Simulation summary

| compound | space group | system | theory | remark | result | measured |
|---|---|---|---|---|---|---|
| BaGdCuTe3 | Cmcm | - | HSE06 | - | calculated electronic band gap 1.20 eV | - |
| ScAl2CON | R-3m | - | AFQMC on cohesion (with the RPA's size correction) | - | auxiliary-field QMC cohesive energy E_coh 6.19 eV atom⁻¹; proportion of the cohesion energy arising from correlation effects 32 % | - |
| TbMg2 | P63/mmc | - | r²SCAN | - | energy released on N2 uptake 7.54 eV per molecule; N2 uptake by weight in the first reaction step 2.2 % | - |
| LaCoO3 | C2/c | - | HSE06 | - | modulus of elasticity (HSE06) 171 GPa; modulus of rigidity (G) 64 GPa; bulk modulus 184.5 GPa; G_min 17.1 GPa | LaCoO3 (R-3c): Young's modulus = 83 GPa (ceramic), bulk modulus = 122 GPa (295 K, lattice parameters under high pressure) |
| Ca4OCl6 | P63mc | - | HSE06 | - | calculated direct gap Eg^dir 6.78 eV; D_calc 2.62 g/cm^3; signed distance to the hull of all other phases (positive above) -4 meV atom⁻¹ | - |
| Mg2CoH5 | I4mm | - | HSE06 | - | calculated electronic band gap 1.03 eV | Mg2CoH5 (P4/nmm): band gap = 2.0 eV (empty Mg p-states to valence band edge, X-ray absorption and emission) |
| AlB2-type ThSi2 | - | - | derived from the RPA on the volume (on r2SCAN's orbitals) | - | Th mass concentration at the RPA equilibrium volume 6.33 g/cm^3 | - |
| BaCaSn | Pnma | (001) facet | r²SCAN | - | surface energy 0.60 J m-2 | - |
| LiBi2Cl7 | P-1 | - | r2SCAN+rVV10 | - | cell volume per atom 27.9 Å3/atom | - |
| CuCdGaS3 | Cm | (100) facet | r²SCAN | may be polar | surface energy 0.59 J m-2 | - |
| S4N2 | P42nm | - | HSE06 | - | calculated electronic band gap 2.30 eV | - |
| Ba2Mg3H10 | C2/m | (10-1) facet | r²SCAN | - | ionization energy 5.32 eV | - |
| TiAs12O20 | I23 | - | r²SCAN | - | D_calc 5.02 g/cm^3; signed distance to the hull of all other phases (positive above) 191 meV atom⁻¹; atomisation energy per atom 4.17 eV atom⁻¹ | - |
| ThPS | P4/nmm | - | r²SCAN | - | modulus of rigidity (G) 52 GPa; Young's modulus of elasticity 133 GPa | - |
| defect chalcopyrite ZnGa2Se4 | I-4 | - | r²SCAN | - | calculated direct gap Eg^dir 2.04 eV | band gap = 2.2 eV (defect chalcopyrite, 298 K, approximate) |
| Zn8Se7S | F-43m | - | r2SCAN+rVV10 | - | modulus of rigidity (G) 30 GPa; Young's modulus of elasticity 79 GPa | - |